Calculated properties

pyrochlore Ir$_2$O$_7$Pb$_2$, biaxially strained by -1% in the (111) plane / GGA-PBEsol / energy relative to the unstrained cell 3.228 meV/atom / mean in-plane stress, positive in tension -3.767 GPa
B1 AgBr, biaxially strained by -0.5% in the (111) plane / AM05 / mean electron effective mass 0.20 m_e; vs measured: unstrained AgBr (Fm-3m): electron mass 0.215 m_e
Se$_3$TeZn$_4$ [P$\bar{4}$3m], 2 GPa / GGA-PBE (remark: doubtful) / static dielectric constant 10.9
tetragonal SiS2 [I-42d] / r2SCAN meta-GGA / calculated smallest direct gap 3.410 eV
AlGaInP$_3$ [Cm], biaxially strained by -0.8% in the (100) plane / PBE0@PBE / calculated smallest direct gap 2.971 eV
CuSe [Pmmn] / r²SCAN+rVV10 / density of states within about 0.2 eV of the Fermi level 0.441 states/eV per atom / mean Fermi velocity 5.288 10⁵ m/s
Ca$_3$P$_2$ [P$\bar{3}$m1] / GGA-PBEsol / formation energy -1.13 eV/atom; vs measured: Ca3P2 (phase not stated): formation enthalpy -506.5 kJ/mol (298 K, relative to white phosphorus)
CrMoN$_2$ [P3m1], under +1.5% shear between [11$\bar{2}$0] and [0001] / GGA-PBE (remark: doubtful) / density of states within about 0.2 eV of the Fermi level 0.578 states/eV per atom / energy relative to the unstrained cell 1.319 meV/atom / shear stress 3.062 GPa